Simulation summary

With vdW-DF3-opt2, we obtain for KHgCl3 (potassium mercury chloride) (space group Pm-3m) a lowest zone-center optical phonon frequency (negative if imaginary) of -37.68 cm-1. Calculations on α-GaAgO2 (space group R-3m) (+1.6% strain along [0001], no Poisson relaxation) with DSH yield a calculated smallest direct gap of 3.660 eV. Experiment gives unstrained GaAgO2 (Pna21) a band gap of 2.19 eV (powder). With HSE06 hybrid DFT, we obtain for L10 NiFe (space group P4/mmm) a total magnetic moment per atom of 1.80 μB/atom. Experimentally, Fe0.5Ni0.5 (alloy, Fm-3m) has a saturation moment per atom of 1.69 μB (experimental value quoted from Swartzendruber et al.). With r2SCAN meta-GGA, we obtain for MgAgAs-type NiLuSb an a-axis lattice constant of 6.233 Å, a mass density of 9.749 g/cc and a mean nearest-neighbour distance of 2.699 Å. As measured, it has a = 6.226 Å (295 K, powder X-ray diffraction). With HSE06 hybrid DFT, we obtain for PbGe4S2Te3 (space group Cm) (remark: doubtful: it includes the strain energy of another functional's geometry) an E_f of -0.12 eV/atom. With r2SCAN meta-GGA, we obtain for Cs2HI (space group P4/mbm) (ε_biax = +1% in the (001) plane, all other strains zero) (remark: without LO-TO splitting) a highest phonon wavenumber at q = 0 (without LO–TO splitting) of 600 cm-1. Calculations on Ba2Cu2BiSb (barium copper bismuth antimonide) (space group P-4m2) with DFT-LDA (remark: without LO-TO splitting) yield a highest phonon wavenumber at q = 0 (without LO–TO splitting) of 141 cm-1. With HSE06+D3(BJ), we obtain for C50H48N6S2 (space group P-1) a calculated E_g of 1.28 eV. Calculations on CrSb2 (chromium antimonide) (space group Pnn2) (+1% [100] uniaxial strain) with PET-OMat-S (machine-learned potential) yield an energy relative to the unstrained structure of 0.556 meV per atom and an axial stress under uniaxial loading (tensile positive) of 0.754 GPa. With LDA (VWN), we obtain for the Li-Zn compound Li4Zn3 (space group P6/mmm) an average DOS within approximately ±0.2 eV of the Fermi level of 0.344 states/eV per atom. With r2SCAN meta-GGA, we obtain for TlPbI3 (thallium lead iodide) (space group Cmcm) (ε_biax = +3.6% in the (001) plane, all other strains zero) a m_e* of 0.41 m_0. Calculations on Sr2CaBr6 (space group C2/m) (-1.5% uniaxial strain along [001]) with HSE06+D3 yield an atomic volume of 34.3 Å^3/atom. With r2SCAN meta-GGA, we obtain for Mg2ZrMoN4 (space group P2/m) a calculated E_g of 0.00 eV. With r2SCAN meta-GGA, we obtain for In4AlN3As2 (space group Cm) (+2% uniaxial strain along [010]) a longest Al bond length in the first coordination shell of 2.061 Å and an average transverse strain of -0.711 %. Calculations on FeCuNi5 (space group Imm2) with PBEsol+DMFT yield a largest paramagnetic-state d-shell local moment at long times of 2.363 μ_B and an instantaneous d-shell moment (maximum over sites) of 2.651 μ_B. Calculations on thortveitite-type In2Si2O7 ((010) biaxial strain, ε = -3%) with HSE06 hybrid DFT yield an atomic volume of 11.7 Å^3/atom. As measured, unstrained In2Si2O7 (C2/m) has a volume of 11.89 Å³/atom (300 K, diffraction). With vdW-DF2, we obtain for monoclinic ZrO2 (space group P21/c) (+2.25% shear strain between [100] and [010]) (remark: doubtful) a m_e* of 2.65 m_0. With HSE06 hybrid DFT, we obtain for Co2SiGe (space group P2_1) an atomic volume of 11.1 Å^3/atom. With HSE06 hybrid DFT, we obtain for Rh4Zr4SbAs3 (space group P-43m) (-1.5% [001] uniaxial strain) an atomic volume of 18.9 Å^3/atom. With r2SCAN meta-GGA, we obtain for the W-Mo-Ir-Ru compound WMoIr2Ru4 (space group Amm2) a Debye temperature Θ_D from the average sound velocity of 494.9 K. Calculations on HgAu2SiSe4 (space group I-42m) with WC yield an atomic volume of 25.3 Å^3/atom. Calculations on YReNi4 (space group F-43m) with PET-OMat-S (machine-learned potential) yield an atomic volume of 13.7 Å^3/atom. Calculations on cubic TiSrO3 with r2SCAN meta-GGA yield an atomic volume of 11.9 Å^3/atom. Experiment gives it a volume of 11.91 Å³/atom (diffraction). With DFT-LDA, we obtain for C4H4I2 (space group P-1) (remark: doubtful: it includes the strain energy of another functional's geometry) an E_f of 0.08 eV/atom. With DFT-LDA, we obtain for the V-Re-Al compound V2ReAl (space group P4_2/mmc) an atomic volume of 13.3 Å^3/atom. Calculations on YSF (space group P4/nmm) (lattice fixed to that of NdSF) with DFT (PBEsol) yield a photon energy at which the absorption coefficient reaches 10 μm⁻¹ of 3.431 eV, a 589 nm reflectivity of 21.56 %, a RI at 589 nm of 2.730, an extinction coefficient κ (λ = 589 nm) of 0.096, a RI at 193 nm of 1.622 and an extinction coefficient κ (λ = 193 nm) of 2.307. With DFT-LDA, we obtain for Sc4GeSe3 (space group P2/c) an average DOS within approximately ±0.4 eV of the Fermi level of 0.452 states/eV per atom. Calculations on Cs2CuIrCl6 (cesium copper iridium chloride) (space group Fm-3m) with AM05 yield a calculated smallest direct gap of 0.230 eV. Calculations on ZnCuSn2O6 (zinc copper tin oxide) (space group R3) with MACE-MPA-0 (machine-learned potential) yield an atomic volume of 11.6 Å^3/atom. With SevenNet-l3i5 (machine-learned potential), we obtain for Ni5AuAgIn5 (space group Cm) a lowest zone-center optical phonon frequency (negative if imaginary) of 33.55 cm-1. Calculations on InSb (indium antimonide) (space group Cmcm) (ε_biax = +2% in the (100) plane, all other strains zero) with HSE06 hybrid DFT yield an average DOS within approximately ±0.4 eV of the Fermi level of 0.336 states/eV per atom. With r2SCAN meta-GGA, we obtain for the Co-Pt-Cu compound Co3Pt2Cu (space group C2/m) ((001) biaxial strain, ε = -1.5%) an atomic volume of 12.5 Å^3/atom.